Compound & Symmetry & System & Functional & Atomic volume [Å3/atom] & experiment \\
\hline
GeSiC2 & R3m & biaxially strained by +1.6% in the (0001) plane & SCAN & 12.0 & - \\
AlRu & P63/mmc & - & PBEsol & 13.7 & AlRu (Pm-3m): volume 13.39 Å³/atom (diffraction) \\
4H-Au & - & - & PBEsol & 17.0 & Au (Fm-3m): volume 16.88 Å³/atom (293 K, diffraction) \\
beta-LiAl & Fd-3m & +1.5% uniaxial strain along [111] & PET-OMat-S (machine-learned potential) & 16.1 & - \\
cubic Li3Sb & - & +0.5% axial strain in the [111] direction & PET-MAD-S 1.6 (machine-learned potential) & 17.5 & unstrained Li3Sb (Fm-3m): volume 17.75 Å³/atom (diffraction) \\
CoNiAl2 & P4/mmm & - & PBEsol & 11.5 & - \\
wurtzite ZnO & P63mc & under an applied pressure of 7.5 GPa & Tersoff (force field) & 11.3 & ZnO (P63mc) at ambient pressure: volume 11.80 Å³/atom (diffraction) \\
alpha-GeTe & R3m & biaxially strained by +1% in the (0001) plane & r²SCAN & 28.2 & unstrained GeTe (Fm-3m): volume 27.27 Å³/atom (diffraction) \\